Calculated properties

With DFT-PBEsol, we obtain for Cr (Im-3m) a unit-cell parameter a of 2.816 Å, a density ρ of 7.734 g/cm3, an average nearest-neighbor distance of 2.439 Å and a shortest interatomic distance of 2.439 Å. Experiment gives it a = 2.885 Å (annealed, X-ray diffraction) and a density of 7.2 g/cm³ (bcc, 293 K). Calculations on Cl substituting for N (next to 5 Hf and 1 Zr) in ordered Hf₀.₅Zr₀.₅N (P4/nmm, tetragonal) (substitution level 1/16) with DFT-PBEsol yield a unit-cell parameter a of 3.232 Å, a lattice parameter c of 9.134 Å, a mean dopant–neighbour distance over the 6 closest atoms of 2.491 Å and a change in average atomic volume of 3.024 %. With DFT-PBE, we obtain for ZnPtY₂ (P4/mmm, tetragonal) a unit-cell parameter a of 3.555 Å, a lattice parameter c of 7.023 Å, a density ρ of 8.198 g/cm3, an average nearest-neighbor distance of 3.046 Å and a shortest interatomic distance of 3.024 Å. Calculations on Bi substituting for Sn (next to 3 S and 3 Se) in Sn₂PbSSe₂ (P3m1, trigonal) (12.5% Bi-doped) with DFT (r2SCAN) yield a unit-cell parameter a of 4.276 Å and a mean dopant–neighbour distance over the 6 closest atoms of 2.964 Å. With DFT (r2SCAN), we obtain for C16 FeZr₂ a unit-cell parameter a of 6.227 Å and a lattice parameter c of 5.746 Å. Experimentally, FeZr2 (I4/mcm) has a = 6.369, c = 5.591 Å (powder X-ray diffraction). With DFT-PBE, we obtain for Al substituting for Sn in β-Sn (I41/amd) (3.12% Al) a unit-cell parameter a of 5.913 Å, a lattice parameter c of 3.213 Å, a mean dopant–neighbour distance over the 6 closest atoms of 2.971 Å and a change in average atomic volume of -1.105 %. With DFT-PBEsol, we obtain for Al substituting for Be in BeNaSb (P6₃/mmc, hexagonal) (-1.6% biaxial strain in the (0001) plane, 1/8 doping) a unit-cell parameter a of 4.074 Å, a lattice parameter c of 9.368 Å, a mean dopant–neighbour distance over the 3 closest atoms of 2.504 Å and a change in average atomic volume of 1.554 %. With DFT (r2SCAN), we obtain for Ir3Ge7-type Mo₃Sb₇ a unit-cell parameter a of 9.620 Å. When Mo3Sb7 (Im-3m) is measured, a = 9.559 Å (cubic Ir3Ge7-type, single crystal, X-ray diffraction). With DFT-PBEsol, we obtain for Nb substituting for Ti (next to 6 N) in Ti4CN3 (Pm-3m) (6.25% Nb) a unit-cell parameter a of 4.238 Å, a mean dopant–neighbour distance over the 6 closest atoms of 2.158 Å and a change in average atomic volume of 0.823 %. With DFT-PBEsol, we obtain for Zn substituting for Al (site 2 of 4) in Al₉CuAg₂ (P4/mmm, tetragonal) (substitution level 1/36) a unit-cell parameter a of 3.972 Å, a lattice parameter c of 12.04 Å, a mean dopant–neighbour distance over the 12 closest atoms of 2.823 Å and a change in average atomic volume of -0.314 %. Calculations on TlCsClI (P4mm, tetragonal) with DFT-PBE yield a unit-cell parameter a of 4.975 Å, a lattice parameter c of 7.806 Å, a density ρ of 4.295 g/cm3, an average nearest-neighbor distance of 3.269 Å and a shortest interatomic distance of 2.992 Å. Calculations on ordered ZnSe₀.₅Te₀.₅ (Pm, monoclinic) with DFT-PBEsol yield a unit-cell parameter a of 7.144 Å, a cell parameter along the b axis of 4.142 Å and a lattice parameter c of 10.11 Å.